At the r²SCAN level, bodieite (Bi<sub>2</sub>(SO<sub>4</sub>)(TeO<sub>3</sub>)<sub>2</sub>) shows a calculated least direct gap of 4.15 eV and a calculated band gap with spin-orbit coupling of 3.67 eV.

At the r²SCAN level, orthorhombic NaCaAsO<sub>4</sub> (space group Pnma) shows a calculated least direct gap of 4.52 eV.

At the r²SCAN level, tetragonal calcium peroxide (space group I4/mmm) shows a calculated least direct gap of 3.70 eV.

According to r²SCAN+U, SrCrSi4O10 (space group P4/ncc) has a calculated least direct gap of 3.23 eV.

At the r²SCAN+U level, monoclinic Sr<sub>2</sub>V<sub>3</sub>O<sub>8</sub> (space group C2/m) shows a calculated least direct gap of 1.27 eV.

When Be3Al2Si6O18 (P6/mcc) is measured, the band gap is 8.9 eV (single crystal, 300 K, estimate from VUV reflection and luminescence excitation spectra). At the r²SCAN level, Be<sub>3</sub>Al<sub>2</sub>Si<sub>6</sub>O<sub>18</sub> beryl shows a calculated least direct gap of 6.22 eV.

According to r²SCAN+rVV10, orthorhombic KPbPS<sub>4</sub> (space group Pnma) has a calculated least direct gap of 2.69 eV and a calculated band gap with spin-orbit coupling of 2.51 eV.

At the r²SCAN+rVV10 level, orthorhombic Sr<sub>5</sub>P<sub>4</sub> (space group Cmce) shows a calculated least direct gap of 1.38 eV.